Simulation summary

We ran DFT-PBEsol on NiSn (P6_3/mmc, hexagonal) (+1.5% uniaxial strain parallel to [0001]) and found that its cell volume per atom is 17 Å³ per atom. As measured, unstrained NiSn (P63/mmc) has a volume of 18.18 Å³/atom (diffraction).

We ran DFT-r2SCAN on Ge5Si (P3m1) (-0.8% uniaxial strain along [0001]) and found that its cell volume per atom is 22 Å³ per atom.

We ran r2SCAN+rVV10 on ZrCo2As2 (I4/mmm, tetragonal) and found that its cell volume per atom is 14 Å³ per atom.

When Co2WSi3 (P-4m2, tetragonal) is calculated with DFT-HSE06, the cell volume per atom is 13 Å³ per atom.

When Ba2Bi2O2S3 (C2/m, monoclinic) ((100)-plane biaxial strain: -2.25%) is calculated with DFT-r2SCAN, the cell volume per atom is 24 Å³ per atom.

When Co2SbAsS2 (P2_1, monoclinic) (+1% uniaxial strain parallel to [001]) is calculated with DFT-r2SCAN, the cell volume per atom is 16 Å³ per atom.

When Mg3Zn2Se2Te3 (R3m, rhombohedral) ((10-10)-plane biaxial strain: +2%) is calculated with PET-MAD-S 1.6 (machine-learned potential), the cell volume per atom is 29 Å³ per atom.

We ran DFT-r2SCAN on NaZnAs (P4/nmm) and found that its cell volume per atom is 20 Å³ per atom.

We ran DFT-HSE06 on 4H-Au and found that its cell volume per atom is 18 Å³ per atom. In experiments on Au (Fm-3m), the volume is 16.96 Å³/atom (diffraction).

When Ba2TiSnO6 (Fm-3m, cubic) is calculated with MACE-MPA-0 (machine-learned potential), the cell volume per atom is 14 Å³ per atom.

We ran optPBE-vdW on Ba2Zn3 (C2/m, monoclinic) and found that its cell volume per atom is 30 Å³ per atom.

We ran PET-MAD-S 1.6+D3(BJ) (machine-learned potential) on SnS2 (R-3m, rhombohedral) (+4.5% uniaxial strain parallel to [1-100]) and found that its cell volume per atom is 23 Å³ per atom.

We ran SCAN on RbTaSe2 (P-6m2, hexagonal) and found that its cell volume per atom is 23 Å³ per atom.

We ran DFT-r2SCAN on NaLi3Sr2Se4 (Cm, monoclinic) and found that its cell volume per atom is 24 Å³ per atom.

We ran DFT (LDA) on TaRuCoMg (F-43m, cubic) and found that its cell volume per atom is 14 Å³ per atom.

We ran rVV10 on Mo4S3Se3Te2 (P3m1) and found that its cell volume per atom is 21 Å³ per atom.